Computed values

As measured, WB2 (P63/mmc) has a bulk modulus of 349 GPa (powder, ultrasonic). r²SCAN gives hP12-WB2 (space group P63/mmc) a highest mode slope of 4.4 cm-1/GPa, a highest mode Gruneisen parameter of 1.62, a least Gruneisen parameter of modes from 50 cm-1 of 1.1 and a bulk modulus of 334 GPa.
r²SCAN predicts that olivine-type LiInSiO4 (at 300 K) has a frequency below which heat is carried in 100 nm grains (50%) of 82 cm-1 and a frequency below which heat is carried in 100 nm grains (90%) of 233 cm-1.